Computed values

Compound  Symmetry  Theory  V/N [Å³ per atom]  experimental value
SnGeO₄  No. 88  GGA-PBE  10.8  -
Sr₂ZrRuO₆  No. 87  GGA-PBEsol  12.8  -
AlBN₂  No. 26  MACE-MPA-0 (machine-learned potential)  8.1  -
B27-titanium monoboride  -  PET-OMat-S (machine-learned potential)  10.7  volume = 10.67 Å³/atom (diffraction)
MoReSe₄  No. 8  PBE+D3(BJ)  19.6  -
HfPtSi  No. 62  GGA-PBE  16.3  volume = 15.91 Å³/atom (diffraction)
CdI2-type tin(IV) selenide  -  PET-OMat-S+D3(BJ) (machine-learned potential)  25.7  volume = 25.64 Å³/atom (diffraction)
FeTeS  No. 14  MACE-MPA-0 (machine-learned potential)  16.5  -
TaVO₅  No. 11  GGA-PBEsol  12.8  TaVO5 (Pnma): volume = 16.19 Å³/atom (diffraction)
Cu₄Zn  No. 87  GGA-PBE  12.4  -
In₂Ga₃AsN₄  No. 1  GGA-PBEsol  14.7  -
Ca₂TiRuO₆  No. 123  GGA-PBE  11.8  -